DFT results

* NaMgBO3 (C2/c), -1% uniaxial strain along [100]: DFT-PBEsol m_e* 0.46 m_e
* Mo2S3Te (P3m1): DFT (LDA) average volume per atom 19 A^3/atom
* CaF4Pb (P4/nmm): HSE06@PBE calculated bandgap 5.4 eV
* WMoS2Se2 (P3m1), at 2 GPa: WC calculated bandgap 0.6 eV [experiment: WMoS2Se2 (alloy, P63/mmc): optical gap = 1.74 eV (nanostructure, UV-Vis absorbance)]
* HfZr3S8 (C2/c): PBE+rVV10L (remark: doubtful: it includes the strain energy of another functional's geometry) formation energy -1.5 eV atom⁻¹
* SnGe3S2Se2 (Pm): GLLB-SC hole effective mass (harmonic mean over directions) 0.635 m_e
* In2Ni2O5 (Cmc21): PBE+U calculated k-mesh bandgap (can be wider than the actual bandgap, values under 0.1 eV given as 0) 0.46 eV
* Al2As2GaP (P3m1), ε = +1% along [0001], all other strain components zero: DFT-PBE ΔE vs. the undeformed cell 0.979 meV atom⁻¹, longitudinal stress in uniaxial tension (+) or compression (−) 1.401 GPa